DFT results

PET-OMAD-S (machine-learned potential) predicts that In2Al4As3P3 (P3m1) (+1.5% biaxial strain in the (0001) plane) has a mean atomic volume of 23.8 Å³/atom.
GGA-PBEsol predicts that Hf$_{3}$VCo$_{4}$ (P4/mmm) has a mean atomic volume of 14.3 Å³/atom.
r²SCAN predicts that Rb$_{2}$AgCrI$_{6}$ (P$\bar{3}$m1) ((0001)-layered antiferromagnetic order) has a mean atomic volume of 40.5 Å³/atom.
r²SCAN gives TiAu$_{4}$ (I4/m) (-2% equibiaxial strain in (001)) a mean atomic volume of 16.8 Å³/atom.
GGA-PBEsol predicts that Al$_{3}$GaN$_{3}$P (Cm) has a mean atomic volume of 12.7 Å³/atom.
MACE-MPA-0 (machine-learned potential) predicts that Ti$_{3}$GaN$_{2}$ (P6$_{3}$/mmc) (at 10 GPa) has a mean atomic volume of 11.4 Å³/atom.
HSE predicts that Ta$_{2}$Co$_{2}$AlAs (Ama2) has a mean atomic volume of 15.0 Å³/atom.
r²SCAN predicts that SrAuS2 (C2/m) has a mean atomic volume of 24.9 Å³/atom.
PET-OMAD-S+D3(BJ) (machine-learned potential) predicts that ZnIn$_{2}$SnSb$_{4}$ (Fmm2) has a mean atomic volume of 31.5 Å³/atom.
GGA-PBEsol gives W3Au (Pm-3n) (+0.8% uniaxial strain along [111]) a mean atomic volume of 15.8 Å³/atom.
SG4 gives Nb$_{2}$PdPtGe$_{2}$ (Pmc2$_{1}$) a mean atomic volume of 15.6 Å³/atom.
HSE12s predicts that MnPtCoAl (F$\bar{4}$3m) has a mean atomic volume of 14.2 Å³/atom.
SevenNet-l3i5 (machine-learned potential) predicts that In$_{3}$NP$_{2}$ (P3m1) (+1.6% equibiaxial strain in (0001)) has a mean atomic volume of 22.8 Å³/atom.
DFT-LDA gives CdO (Fm$\bar{3}$m) a mean atomic volume of 12.4 Å³/atom. Measurements on it find a volume of 12.95 Å³/atom (diffraction).
r²SCAN predicts that EuAuTeF (P4/nmm) has a mean atomic volume of 21.9 Å³/atom.
optB88-vdW predicts that CdZnTe$_{2}$ (R3m) (-3% equibiaxial strain in (0001)) has a mean atomic volume of 31.8 Å³/atom.
GGA-PBEsol predicts that Cd$_{4}$S$_{2}$SeTe (P3m1) (uniaxially strained by -1% along [0001]) has a mean atomic volume of 27.5 Å³/atom.
MACE-MPA-0 (machine-learned potential) predicts that Fe$_{3}$Pt$_{2}$Pd$_{3}$ (P$\bar{4}$m2) (+1.5% equibiaxial strain in (001)) has a mean atomic volume of 14.6 Å³/atom.
DFT-LDA gives Zr$_{6}$NiBi$_{2}$ (P$\bar{6}$2m) a mean atomic volume of 21.0 Å³/atom.
r²SCAN gives AgCu$_{3}$Zn$_{4}$ (P4/mmm) (uniaxially strained by -1.5% along [001]) a mean atomic volume of 13.2 Å³/atom.
r2SCAN+D3(BJ) gives Zr$_{4}$O$_{4}$TeS$_{3}$ (I4mm) a mean atomic volume of 16.7 Å³/atom.
MACE-MPA-0 (machine-learned potential) predicts that Nb$_{3}$GaN (Cmcm) (-1.6% equibiaxial strain in (001)) has a mean atomic volume of 14.2 Å³/atom.
GGA-PBEsol gives Si$_{5}$Se$_{6}$ (C2/m) a mean atomic volume of 19.9 Å³/atom.
r²SCAN predicts that CoAgRu6 (P2/m) (remark: doubtful) has a mean atomic volume of 13.8 Å³/atom.
r²SCAN gives CuPb$_{5}$ (P4/mmm) a mean atomic volume of 27.8 Å³/atom.
PET-MAD-S 1.6 (machine-learned potential) gives Lu$_{3}$Bi$_{3}$Al$_{2}$N (Fmm2) a mean atomic volume of 26.0 Å³/atom.
GGA-PBEsol gives In$_{2}$Zr$_{2}$Se$_{3}$S$_{3}$ (Pm) (+3% equibiaxial strain in (001)) a mean atomic volume of 24.5 Å³/atom.
HSE03 predicts that Sc$_{2}$Pd$_{2}$Pb (P4/mbm) (+3% equibiaxial strain in (110)) has a mean atomic volume of 20.1 Å³/atom.
SCAN+rVV10 predicts that MgCdS$_{2}$ (P3m1) has a mean atomic volume of 23.7 Å³/atom.
SevenNet-l3i5 (machine-learned potential) predicts that Cu$_{3}$AgGa$_{2}$Al$_{2}$Te$_{8}$ (C2) (-0.8% equibiaxial strain in (001)) has a mean atomic volume of 28.6 Å³/atom.
r2SCAN+rVV10 gives GeSn$_{2}$Zn$_{3}$O$_{6}$ (P4mm) a mean atomic volume of 14.6 Å³/atom.
MEAM (force field) gives VPt$_{3}$ (Pm$\bar{3}$m) (+1% equibiaxial strain in (001)) a mean atomic volume of 14.5 Å³/atom. In the lab, unstrained VPt3 (Pm-3m) shows a volume of 14.59 Å³/atom (diffraction).